Computed values

antifluorite Li2Te (Fm-3m) by rSCAN -> volume 23 Å³/atom; vs expt.: volume 22.93 Å³/atom (diffraction)
GaAl2N3 (Cm), Cm order with 44% unlike pairs by DFT (PBEsol) -> volume 11 Å³/atom
In2LiRu (Fm-3m) by DFT (PBE) -> volume 17 Å³/atom; vs expt.: volume 16.69 Å³/atom (diffraction)
Ba2ZrTiO6 (P4/mmm), at 4 GPa by DFT (PBE) -> volume 14 Å³/atom
AlBN2 (P-4m2), ε_biax = -0.5% in the (001) plane by PBE+D3(BJ) -> volume 8 Å³/atom
AlN3ScY (I4mm) by MACE-MPA-0 (machine-learned potential) -> volume 12 Å³/atom
O4WZn (P2/c), -1.5% strain applied along the [100] axis by MACE-MPA-0 (machine-learned potential) -> volume 12 Å³/atom; vs expt.: unstrained O4WZn (P2/c): volume 11.07 Å³/atom (293 K, diffraction)
ordered Ta0.5Nb2.5CN2 (C2/m), ε_biax = +1.6% in the (010) plane by r2SCAN meta-GGA -> volume 11 Å³/atom
ordered Mg0.5Cd0.25Zn0.25O (R3m), pressurized to 1.5 GPa by WC -> volume 10 Å³/atom
LaO2STi (P4/mmm) by DFT (PBE) -> volume 15 Å³/atom
wurtzite CSi, from an initial WZ structure by Vashishta (force field) -> volume 10 Å³/atom; vs expt.: volume 10.34 Å³/atom (diffraction)
CNb2Ni2V2 (I-4m2) by DFT (PBE) -> volume 13 Å³/atom
Ho3LaN4 (Pm-3m) by SevenNet-l3i5 (machine-learned potential) -> volume 16 Å³/atom
Si3Sr5 (I4/mcm), ε_biax = +1% in the (001) plane by DFT (PBE) -> volume 33 Å³/atom; vs expt.: unstrained Si3Sr5 (I4/mcm): volume 32.17 Å³/atom (298 K, diffraction)
B2 AlRh by DFT (PBEsol) -> volume 13 Å³/atom
SnO2 (P3121) by DFT-LDA -> volume 15 Å³/atom; vs expt.: SnO2 (P42/mnm): volume 11.92 Å³/atom (diffraction)
tetragonal O2Zr by PET-OMat-S+D3(BJ) (machine-learned potential) -> volume 11 Å³/atom; vs expt.: volume 11.16 Å³/atom (diffraction)
hcp Y (P6_3/mmc) by DFT (PBE) -> volume 33 Å³/atom; vs expt.: volume 33.18 Å³/atom (diffraction)
ordered MoGe0.5Sn0.5 (P-6m2), pressurized to 4 GPa by DFT (PBEsol) -> volume 16 Å³/atom
CaGe2Pd2 (I4/mmm), ε_biax = +1.5% in the (001) plane by DFT (PBE) -> volume 20 Å³/atom
AsF6Rb (R-3), -2.4% strain applied along the [0001] axis by MACE-MPA-0 (machine-learned potential) -> volume 18 Å³/atom
Ge2NiPt3Si2 (Pm) by SevenNet-0 (machine-learned potential) -> volume 15 Å³/atom
AlCoN2Ti4 (P-6m2), pressurized to 4.5 GPa by PET-OMAD-S (machine-learned potential) -> volume 12 Å³/atom
Sr2WO4 (I4/mmm), at 6 GPa by DFT (PBEsol) -> volume 13 Å³/atom
Ag4CuInSn2 (Pm) by DFT (PBE) -> volume 20 Å³/atom
Nb4TaVC2N4 (Cm) by DFT (PBEsol) -> volume 10 Å³/atom
TaHfC2 (R-3m) by optB88-vdW -> volume 12 Å³/atom
B4 MgO by DFT (PBEsol) -> volume 12 Å³/atom; vs expt.: MgO (Fm-3m): volume 9.34 Å³/atom (diffraction)
AlFe3Si (Pm-3m) by PET-OMat-S (machine-learned potential) -> volume 14 Å³/atom
ordered Mo0.75W0.25S2 (P-6m2) by PBE+D3(BJ) -> volume 17 Å³/atom
CNa4O6Zr (C2), ε_biax = +1.5% in the (010) plane by PET-OMat-S (machine-learned potential) -> volume 15 Å³/atom
Ge5Hf3Sn2 (R3m) by DFT (PBEsol) -> volume 28 Å³/atom